DFT results

Compound & Symmetry & Method & Result & expt. \\
\hline
Ba₇Fe₇F₃₄ & C2/m, monoclinic & HSE06 hybrid DFT & calculated least direct gap 0.70 eV; calculated band gap with spin-orbit coupling 0.70 eV & - \\
Rb₂As₃ & Fmmm, orthorhombic & HSE06 hybrid DFT & calculated least direct gap 0.94 eV & - \\
Cu2ZnGeTe3S & Cm & HSE06 hybrid DFT & calculated least direct gap 0.72 eV; calculated band gap with spin-orbit coupling 0.49 eV; density 5.62 g/cm³; energy above competing phases 43 meV/atom & - \\
AlSbO3 & R3m & HSE06 hybrid DFT & calculated least direct gap 4.19 eV & - \\
Ca5Sb2Te2 & Cmce & r2SCANh & calculated least direct gap 1.53 eV; calculated band gap with spin-orbit coupling 1.36 eV; density 4.09 g/cm³; energy above competing phases 30 meV/atom & - \\
calcium thioaluminate & Fddd, orthorhombic & HSE06 hybrid DFT & calculated least direct gap 4.73 eV; density 2.41 g/cm³; energy above competing phases -45 meV/atom & optical gap 4.83 eV (at 13 K, by optical absorption, on a single crystal) \\
Al4GeO8 & C2/m & HSE06 hybrid DFT & calculated least direct gap 6.05 eV; calculated band gap with spin-orbit coupling 5.99 eV; density 4.00 g/cm³; energy above competing phases 13 meV/atom & Al4GeO8 (phase not stated): density 3.63 g/cm³ \\
NaZnAs & P4/nmm, tetragonal & HSE06 hybrid DFT & calculated least direct gap 1.30 eV & - \\
corundum-type gallia & - & HSE06 hybrid DFT & calculated least direct gap 4.87 eV; calculated band gap with spin-orbit coupling 4.62 eV & smallest direct gap 5.3 eV (α (corundum)), band gap 5.1 eV (α, corundum) \\
MnPdO₄ & P2₁/c, monoclinic & HSE06 hybrid DFT & calculated least direct gap 1.52 eV & - \\
ZnBeO₂ & Pna2₁, orthorhombic & HSE06 hybrid DFT & calculated least direct gap 4.77 eV & - \\
cadmium telluride & P6₄22, hexagonal & HSE06 hybrid DFT & calculated least direct gap 1.08 eV; calculated band gap with spin-orbit coupling 0.81 eV & CdTe (cubic, F-43m): band gap 1.44 eV (direct), band gap 1.45 eV \\